Simulation summary

Task: estimate the r2SCAN+rVV10 result for potassium nickel trichloride [#221].
Answer: density 3.13 g/cm³, energy above competing phases 31 meV/atom and cohesive energy 3.53 eV/atom

Q: What does DFT (r2SCAN) give for KPt3Ge2 [Cmcm]?
A: The energy of formation is -0.42 eV per atom.

Q: What does DFT-PBE give for Rb2CoI4 [#11]?
A: The volume is 46.4 Å³ per atom.
In the lab, it shows a volume of 43.51 Å³/atom (diffraction).

Q: What does hybrid DFT (HSE06) give for stannite Cu2CdSnS4 [I-42m]?
A: The calculated band gap is 1.09 eV.
In experiments on it, the optical gap is 1.37 eV.

Q: What does r2SCAN+rVV10 give for NaI·2H2O [#2]?
A: The energy of formation is -1.18 eV per atom.
Experiment gives it a formation enthalpy of -883.2 kJ/mol for NaI(H2O)2 (298 K).

Q: What does DFT-PBEsol give for Mg2NiSi [P63/mmc]?
A: The volume is 16.2 Å³ per atom.

Task: estimate the DFT-PBE result for HfFeP [#62].
Answer: bulk modulus 212 GPa

Task: estimate the DFT (r2SCAN) result for Sr3OsO6 [#14].
Answer: density 6.22 g/cm³ and cohesive energy 5.49 eV/atom

Q: What does DFT-PBE give for Gd4TiO4Se4 [#12]?
A: The density is 6.75 g/cm³, the energy above competing phases is -14 meV/atom and the cohesive energy is 5.93 eV/atom.

Q: What does DFT (r2SCAN) give for KCuTe [#129]?
A: The calculated band gap is 1.02 eV.

Task: estimate the DFT (r2SCAN) result for InTaF6 [#148].
Answer: volume 16.3 Å³ per atom

Q: What does DFT (r2SCAN) give for CsH [P63/mmc]?
A: The net moment is 0.00 μB per atom.

Task: estimate the rev-vdW-DF2 result for Rb2NaGaAs2 [#51].
Answer: energy of formation -0.42 eV per atom

Q: What does DFT (r2SCAN) give for rubidium iodide [#194]?
A: The net moment is 0.00 μB per atom.

Task: estimate the DFT-PBE result for TaMnNi2 [I-4m2].
Answer: density 11.31 g/cm³, energy above competing phases 140 meV/atom, cohesive energy 5.55 eV/atom and states at Fermi level 0.88 per eV per atom

Task: estimate the r2SCAN+U result for ZnMn4O8 [#8].
Answer: largest atomic moment 4.03 μB, magnetisation 0.00 T and lead of parallel spins over the best other order -3 meV per magnetic atom

Task: estimate the hybrid DFT (HSE06) result for BaMg2P2 [#164].
Answer: net moment 0.00 μB per atom

Task: estimate the HSEsol result for LiNbI2Br4 [#5].
Answer: calculated least direct gap 1.61 eV, density 4.24 g/cm³ and energy above competing phases 22 meV/atom

Q: What does hybrid DFT (HSE06) give for MgVS2 [#166]?
A: The volume is 16.9 Å³ per atom.

Task: estimate the DFT (r2SCAN) result for ScP2 [#62].
Answer: energy of formation -0.97 eV per atom

Task: estimate the DD-r2SCANH with spin-orbit coupling result for BaCaMo2O8 [P-3m1].
Answer: excess of the least direct gap over the band gap by DD-r2SCANH 0.02 eV

Task: estimate the r2SCAN+U+rVV10 result for potassium hexachloromolybdate(IV) [#12].
Answer: calculated least direct gap 1.22 eV

Task: estimate the r2SCAN+rVV10 result for Ag2BiF7 [#15].
Answer: largest atomic moment 0.52 μB, magnetisation 0.00 T and lead of parallel spins over the best other order -35.2 meV per magnetic atom

Q: What does DFT (r2SCAN) give for LaPdGe [#12]?
A: The energy of formation is -0.94 eV per atom.